Computed values

| Compound | Symmetry | System | Functional | V/N [A^3/atom] | expt. |
|---|---|---|---|---|---|
| YFBr2 | P63/mmc | - | LDA | 22.2 | - |
| M-type LuTaO4 | C2/c | - | PET-OMAD-S (machine-learned potential) | 11.8 | LuTaO4 (P2/c): volume 11.92 Å³/atom (diffraction) |
| tetragonal CaFeC | #129 | - | BEEF-vdW | 16.3 | - |
| trigonal Rb2NaRhH6 | #164 | - | r²SCAN | 17.8 | - |
| trigonal InGa3P4 | #156 | - | PET-OMat-S (machine-learned potential) | 22.2 | - |
| orthorhombic InGa2N2As | #44 | +1.5% biaxial strain in the (001) plane | PBEsol | 16.1 | - |
| orthorhombic Cs4H3Br | #47 | - | r²SCAN | 38.2 | - |
| Au2Al | Fm-3m | - | MACE-MPA-0 (machine-learned potential) | 19.0 | - |
| SrV2PdSe8 | P-3 | - | LC-ωPBE | 24.1 | - |
| tetragonal YSc2InN4 | #123 | +1% biaxial strain in the (001) plane | MACE-MPA-0 (machine-learned potential) | 12.9 | - |
| tetragonal CuPS3 | #136 | +1.2% uniaxial strain along [001] | PBEsol | 20.4 | - |
| tetragonal Ba4AgZn | #123 | - | HSE06 | 44.9 | - |
| KTlCu2BrCl3 | P1 | - | PBEsol | 26.9 | - |
| orthorhombic Sc4Se3SCl4 | #42 | -1% biaxial strain in the (001) plane | HSE06+D3(BJ) | 23.0 | - |
| NaCuS | P4/nmm | - | mBEEF | 16.6 | - |
| orthorhombic TaWB | #63 | - | TM | 12.8 | - |
| trigonal GeSn2 | #156 | - | PBEsol | 30.8 | - |
| In4GaAs2Sb3 | R3m | - | HSE06 | 31.2 | - |
| triclinic InGaBi2O8 | #2 | - | MACE-MPA-0 (machine-learned potential) | 13.4 | - |
| rhombohedral KInS2 | #166 | - | r²SCAN | 24.0 | KInS2 (C2/c): volume 27.91 Å³/atom (diffraction) |
| rhombohedral CsScS2 | #166 | - | r²SCAN | 26.0 | - |
| rhombohedral Hf2NbN2 | #166 | - | OFR2 | 13.3 | - |
| two-layer pseudowollastonite (CaSiO3) | - | -1% biaxial strain in the (001) plane | r²SCAN | 13.0 | unstrained CaSiO3 (C2/c): volume 13.27 Å³/atom (diffraction) |
| orthorhombic Au4InSn3 | #25 | - | PET-MAD-S 1.6 (machine-learned potential) | 22.8 | - |